First-principles data

Q: What does r²SCAN give for the silver copper zinc chloride AgCuZnCl<sub>4</sub> in Pc?
A: The ρ<sub>calc</sub> is 3.69 g/cc and the E<sub>coh</sub> is 2.82 eV/atom.

Task: estimate the GGA-PBE result for the (110) face of CaPd<sub>2</sub>In intermetallic in Fm-3m.
Answer: specific surface energy 0.67 J m⁻²

Task: estimate the GGA-PBE result for ZrHg intermetallic in P4/mmm.
Answer: atomic volume 21.5 Å³/atom
As measured, ZrHg (P4/mmm) has a volume of 20.65 Å³/atom (diffraction).

Q: What does r²SCAN give for LiCu<sub>3</sub>Ge<sub>2</sub>O<sub>6</sub> in C2/m?
A: The atomic volume is 10.4 Å³/atom.

Task: estimate the HSE with spin-orbit coupling, exact exchange interpolated by composition result for GaIn<sub>3</sub>As<sub>4</sub> (strain: −0.7%).
Answer: lowest X- or L-valley energy relative to the Γ conduction-band minimum 0.608 eV

Task: estimate the VASP (PBEsol) result for MoS<sub>2</sub> with Nb impurities at 10^19.5 cm⁻³, grown at 1000 °C under conditions corresponding to 0.7 on a scale from anion-poor (0) to anion-rich (1).
Answer: log₁₀ of the free-hole density n<sub>h</sub> in cm⁻³ 19.04, log₁₀ solid solubility (cm⁻³) 20.84 and supersaturation Δμ -0.817 eV

Q: What does r²SCAN give for Er<sub>4</sub>ReHO<sub>3</sub>(C<sub>2</sub>O<sub>4</sub>)<sub>2</sub>(HPO<sub>3</sub>)<sub>3</sub>·8H<sub>2</sub>O in P1?
A: The ρ<sub>calc</sub> is 3.92 g/cc and the energy relative to competing phases is 145 meV/atom.

Task: estimate the r²SCAN result for the holmium bismuth oxide HoBiO<sub>3</sub> in R3c (remark: 4f moments left out).
Answer: magnetic moment per atom 0.00 μB per atom

Task: estimate the GGA-PBE result for the (001) face of calcium nickel arsenide CaNi<sub>2</sub>As<sub>2</sub> in I4/mmm (without spin polarization).
Answer: specific surface energy 0.78 J m⁻²

Task: estimate the r²SCAN result for lead metatantalate in C2/c.
Answer: atomic volume 13.2 Å³/atom

Task: estimate the DFT code (PBEsol) result for SiC: 4H-SiC with 2 Al and 3 C added, and 2 Si removed, in charge state −1, structure fce073.
Answer: energy relative to the starting structure -6.40 eV

Q: What does r2SCAN+rVV10, against HSE06's band edges give for In<sub>Sn</sub> in thallium tin bromide TlSn<sub>2</sub>Br<sub>5</sub> in I4/mcm?
A: The ionisation energy of the defect's deepest level with respect to the closer band edge is 1.30 eV, the position of the defect's donor level below E<sub>CBM</sub> is 1.70 eV and the acceptor charge transition level referenced to the VBM is 1.30 eV.

Q: What does r2SCAN+rVV10 give for LaNiBi intermetallic in P4/nmm?
A: The atomic volume is 24.8 Å³/atom.

Q: What does r²SCAN give for interstitial H in WNiSi in Cmcm?
A: The E<sub>b</sub> of one added H atom is -0.85 eV, the volume occupied by a single inserted H atom is 3.0 Å^3 and the change in total magnetic moment of the cell on adding one H atom is 0.00 Bohr magnetons.

Task: estimate the RPBE result for the (112) face of OsRh<sub>2</sub>Ir<sub>2</sub> intermetallic in C2/m (remark: on (112), nearest to Ir and Os).
Answer: activation barrier E<sub>a</sub> for dissociating gaseous N<sub>2</sub> on the surface, calculated with the RPBE functional 1.84 eV, ΔE‡(N<sub>2</sub>* dissociation, RPBE) 2.19 eV, RPBE transition-state energy for N<sub>2</sub> dissociation 1.84 eV and E<sub>ads</sub>(dissociated N<sub>2</sub>, adjacent fragments, RPBE) -0.13 eV

Q: What does VASP (PBEsol) give for SnSe with Tl impurities at 10^19.04 cm⁻³, grown at 300 °C under conditions corresponding to 1 on a scale from anion-poor (0) to anion-rich (1) (remark: in holes, at the solubility limit)?
A: The log10 of the doping limit in cm⁻³ is 20.65.

Task: estimate the DFT code (PBE) result for CuZn with 1.5% Be for Zn.
Answer: slip-plane APB energy 121 mJ/m², antiphase boundary energy γ<sub>APB</sub> in the cross-slip plane 60 mJ/m² and solute-induced change in lattice parameter -0.214 %

Task: estimate the HSE result for the yttrium tungsten nitride YWN<sub>3</sub> in Ima2.
Answer: calculated direct band gap 2.09 eV

Task: estimate the r²SCAN result for Pd2P in P-62m.
Answer: formation energy from the elements -0.43 eV/atom

Task: estimate the r²SCAN result for the cesium barium telluride Cs<sub>2</sub>Ba<sub>2</sub>Te<sub>3</sub> in I2<sub>1</sub>3.
Answer: magnetic moment per atom 0.00 μB per atom

Q: What does r²SCAN give for the (11-20) face of lanthanum aluminum silicide LaAlSi in P-6m2?
A: The specific surface energy is 1.15 J m⁻².

Task: estimate the G0W0@r2SCAN result for Rb4MgCdO4 in I222 (start: r²SCAN).
Answer: lowest direct E<sub>g</sub>^QP (G0W0 from r2SCAN) 4.11 eV and lowest direct bandgap relative to the fundamental bandgap (one-shot GW from r2SCAN) 0.11 eV

Q: What does GGA-PBE give for the tantalum selenide Ta<sub>2</sub>Se in P4/nmm?
A: The formation energy from the elements is -0.45 eV/atom.

Task: estimate the a fit to the RPA's screening (on r2SCAN's bands) result for TlBiBrCl<sub>5</sub> in C2/m.
Answer: screening parameter 1.17 Å⁻¹

Q: What does VASP (mBJ) give for 0.5 µm of Ga4As3P, doped to 1e15 cm⁻³ (remark: an upper limit)?
A: The base-10 logarithm of the tunnel current density at breakdown is -20 A/cm².

Q: What does GGA-PBE give for the sodium aluminum silicide NaAlSi in P6<sub>3</sub>/mmc?
A: The magnetic moment per atom is 0.00 μB per atom.

Task: estimate the r²SCAN result for Mo2GaC MAX phase in P63/mmc.
Answer: magnetic moment per atom 0.00 μB per atom

Q: What does r²SCAN give for the (211) surface of MgNi4As2 in P42/mnm?
A: The hydrogen adsorption energy calculated with the r²SCAN functional is -0.67 eV, the adsorption energy of CH<sub>3</sub> calculated with the r²SCAN functional is 0.40 eV and the r2SCAN adsorption energy of H relative to that of CH<sub>3</sub> is -1.07 eV.

Task: estimate the r²SCAN result for A-type scandia(0001) surface.
Answer: ionisation potential (IP) with the slab's exchange-correlation functional 7.05 eV and EA (slab functional) 3.11 eV

Q: What does r²SCAN give for Hg<sub>2</sub>GeO<sub>4</sub> in C2/c?
A: The atomic volume is 15.3 Å³/atom.
When Hg2GeO4 (Fddd) is measured, the volume is 14.35 Å³/atom (diffraction).

Task: estimate the r²SCAN result for YNiSn in Pnma.
Answer: ρ<sub>calc</sub> 7.28 g/cc, energy relative to competing phases -41 meV/atom, E<sub>coh</sub> 4.72 eV/atom and electronic density of states at the Fermi level N(E<sub>F</sub>) 0.52 per eV per atom

Task: estimate the PBE hop and exchange barriers with kinetic Monte Carlo result for Au/Pd(100) grown at 342 K with a flux of 0.05 ML s⁻¹.
Answer: share of atoms swapped into the seed layer 0.0 %